compound	space group	system	theory	result	measured
HfTa2WC3	R3m, no. 160	-	DFT-r2SCAN	ρ_calc 14.54 g cm⁻³; average nearest-neighbor distance 2.194 Å; cell length a 3.130 Å; c-axis length 30.71 Å; W-site bond length averaged over the 3 nearest neighbours 2.139 Å	-
Tl2Te	P-3m1	-	DFT-r2SCAN	ρ_calc 8.163 g cm⁻³; average nearest-neighbor distance 3.248 Å; cell length a 4.831 Å; c-axis length 5.398 Å; Te-site bond length averaged over the 6 nearest neighbours 3.248 Å	-
Cu3As	Pm-3n	-	DFT-PBEsol	ρ_calc 8.630 g cm⁻³; average nearest-neighbor distance 2.407 Å; cell length a 4.675 Å; Cu-site bond length averaged over the 14 nearest neighbours 2.717 Å	Cu3As (hexagonal): density = 8 g/cm³
LaFe2Ge	P63/mmc, no. 194	-	DFT-r2SCAN	ρ_calc 6.795 g cm⁻³; average nearest-neighbor distance 2.552 Å; cell length a 4.250 Å; c-axis length 10.10 Å; Ge-site bond length averaged over the 6 nearest neighbours 2.469 Å	-
HfPdSb	P-62m	-	DFT-r2SCAN	ρ_calc 11.58 g cm⁻³; average nearest-neighbor distance 2.725 Å; cell length a 6.978 Å; c-axis length 4.149 Å; Sb-site bond distance averaged over the first neighbor shell 2.727 Å	-
CeFe3B2	P6/mmm, no. 191	-	DFT-PBEsol	ρ_calc 8.506 g cm⁻³; average nearest-neighbor distance 2.182 Å; cell length a 5.107 Å; c-axis length 2.846 Å; Fe-site bond length averaged over the 4 nearest neighbours 2.049 Å	-
elpasolite cesium silver indium chloride	-	-	DFT-PBEsol	ρ_calc 4.162 g cm⁻³; average nearest-neighbor distance 2.773 Å; cell length a 10.38 Å; In-site bond length averaged over the 6 nearest neighbours 2.532 Å	a = 10.47 Å (cubic double perovskite (elpasolite), 300 K, powder XRD)
NiPb4	P3121, no. 152	-	DFT-r2SCAN	ρ_calc 11.33 g cm⁻³; average nearest-neighbor distance 2.804 Å; cell length a 7.050 Å; c-axis length 9.066 Å; Pb-site bond distance averaged over the first neighbor shell 3.075 Å	-
CuGeO3	R3c	-	DFT-r2SCAN	ρ_calc 6.420 g cm⁻³; average nearest-neighbor distance 1.898 Å; cell length a 5.000 Å; c-axis length 13.20 Å; Cu-site bond length averaged over the 3 nearest neighbours 2.018 Å	CuGeO3 (Pmma): density = 5.11 g/cm³
La2Zr2SiO9	C2/m, no. 12	-	DFT-r2SCAN	ρ_calc 5.423 g cm⁻³; average nearest-neighbor distance 1.934 Å; cell length a 17.46 Å; b-axis length 6.103 Å; c-axis length 7.803 Å; ∠(a, c) of the conventional cell 111.3 °	-
Ga4Al3N3As4	Imm2, no. 44	-	DFT-r2SCAN	ρ_calc 4.905 g cm⁻³; average nearest-neighbor distance 2.188 Å; cell length a 3.669 Å; b-axis length 3.677 Å; c-axis length 35.20 Å; N-site bond length averaged over the 4 nearest neighbours 2.054 Å	-
CsHTe	P21/m, no. 11	at 2 GPa	DFT-PBEsol	ρ_calc 4.980 g cm⁻³; average nearest-neighbor distance 2.089 Å; shortest H–X distance (X in the first shell) 1.680 Å; largest H–ligand distance in the first coordination shell 1.680 Å; volumetric strain -21.85 %	-
ZrRuSi	P4/nmm, no. 129	-	DFT-r2SCAN	ρ_calc 7.181 g cm⁻³; average nearest-neighbor distance 2.574 Å; cell length a 4.012 Å; c-axis length 6.333 Å; d_min(Ru–any atom) 2.443 Å	-
C4H6Cl10Sn4	P-1, no. 2	-	HSE06+D3	ρ_calc 2.717 g cm⁻³; average nearest-neighbor distance 1.779 Å; cell length a 6.539 Å; b-axis length 8.725 Å; c-axis length 9.657 Å; Sn-site bond length averaged over the 4 nearest neighbours 2.256 Å	-
WTlF6	R-3	-	DFT-PBEsol	ρ_calc 4.262 g cm⁻³; average nearest-neighbor distance 2.010 Å; cell length a 6.471 Å; W-site bond length averaged over the 6 nearest neighbours 1.898 Å	-
B2 ZnZr	-	-	DFT-r2SCAN	ρ_calc 7.077 g cm⁻³; average nearest-neighbor distance 2.879 Å; cell length a 3.325 Å; Zn-site bond length averaged over the 8 nearest neighbours 2.879 Å	a = 3.336 Å (diffraction)